Computed values

Crystal & Space group & Case & Functional & Remark & Result & experiment \\
\hline
rutile VO2 & No. 136 & (100) surface, 9.1 Å thick & LDA & - & DOS near EF (about ±0.2 eV) 0.647 states/eV per atom & - \\
ordered Ga0.5In0.5N & No. 156 & - & PBE+rVV10L & doubtful & calculated max. energy gap near EF 0.446 eV & Ga0.5In0.5N (alloy, wurtzite, P63mc): band gap 1.75 eV (film, 295 K, optical absorption) \\
ordered Cs0.5Na0.5Cl & No. 166 & (11-20) surface, 6.7 Å thick & PET-MAD-S 1.6 (machine-learned potential) & - & surface energy γ 0.22 J/m2 & - \\
CdSnAs2 & No. 166 & neutral point defect Cd_i, 28 atoms per supercell & r2SCAN & - & maximum host-atom displacement 0.455 Å & - \\
InGa2Al2Sb5 & No. 160 & - & r2SCAN0+D4 & - & calculated bandgap 1.71 eV & - \\
cubic AlP & - & (110) surface, 9.7 Å thick & LDA & - & EA 4.84 eV & - \\
TaAl3 & No. 65 & point defect Hf_Ta, on 1 of 9 sublattice sites & r2SCAN & - & unit cell dimension a 5.467 Å; lattice parameter b 8.347 Å; unit-cell edge length c 2.856 Å; average of the 12 shortest interatomic distances from the doping site 2.880 Å; volume change per atom 0.850 % & - \\
Ge2SeTe & Cm & neutral Te-on-Se antisite (site 2 of 3), 36-atom cell & HSE06@PBE & doubtful: the step to a band edge, which was taken from another method's bands, may not hold here & calculated max. energy gap near EF 0.684 eV; calculated energy gap between occupied and unoccupied states 0.684 eV & - \\
InGa2AlP4 & No. 6 & - & LDA & - & mixing enthalpy with respect to Amm2 Ga3AlP4 and Amm2 In3AlP4 17.44 meV/atom & - \\
Hf5C3N2 & No. 166 & neutral point defect V_Hf (next to 6 N), 30-atom cell, μi = μi(pure element) & r2SCAN & - & formation energy 2.44 eV & - \\
NaAlSi & No. 129 & point defect Ga_Al, on 1 of 8 sublattice sites & PBEsol & - & DOS near EF (about ±0.4 eV) 0.164 states/eV per atom & - \\
TiTaNbAl9 & Cm & - & PET-OMAD-S (machine-learned potential) & - & isotropic aggregate VS 4.167 km s⁻¹; Debye characteristic temperature from elastic data 547.7 K & - \\
Cu & - & (111)-oriented film, thickness: approx. 10 Å & PBE & - & calculated bandgap 0.00 eV & - \\
PtTe & R-3m & (10-11) surface, 13.5 Å film & PBEsol & doubtful & DOS near EF (about ±0.2 eV) 0.525 states/eV per atom & - \\
RbNaMg2F6 & No. 123 & - & HSE06 & doubtful: it includes the strain energy of another functional's geometry & mixing enthalpy with respect to Pm-3m RbMgF3 and Pm-3m NaMgF3 6.919 meV/atom & - \\
CuPt-ordered In2PAs & R3m & (11-20) surface, 8.5 Å film & PBE+D3 & - & VBM depth below vacuum 5.04 eV & - \\
Ga2AlN3 & No. 186 & point defect Si_Ga (site 1 of 2), on 1 of 12 sublattice sites & PW91 & doubtful: it includes the strain energy of another functional's geometry & substitution energy E_sub 0.23 eV & - \\
Mn2P & No. 189 & (10-10) surface, 10.4 Å thick & PBEsol & - & DOS near EF (about ±0.2 eV) 0.883 states/eV per atom; spin polarisation near the Fermi level 12.91 %; maximum local spin moment 2.497 μB & - \\
ThCr2Si2-type BaPd2As2 & - & (100) surface, 8.9 Å thick & LDA & - & WF 3.66 eV & - \\
In & - & (111)-oriented film, ca. 10 Å thick, outermost indium exchanged for lead & LDA & doubtful & DOS near EF (about ±0.2 eV) 0.467 states/eV per atom & - \\
PbSnBr6 & No. 146 & two-dimensional structure, N = 2 layers & r2SCAN & - & calculated bandgap 1.96 eV & - \\
NbWSi4 & No. 12 & point defect Hf_Nb, doped with 25% hafnium and biaxially strained by -3% in the (001) plane (tetragonal {101}) & MS2 & - & DOS near EF (about ±0.4 eV) 0.248 states/eV per atom & - \\
CdAl2Te4 & No. 141 & point defect Ag_Cd, on 1 of 4 sublattice sites & LAK & doubtful: it includes the strain energy of another functional's geometry & substitution energy E_sub 1.23 eV & - \\
YTeF & P4/nmm & (100) surface, 8.1 Å film & PBE & - & calculated direct band gap 1.358 eV & - \\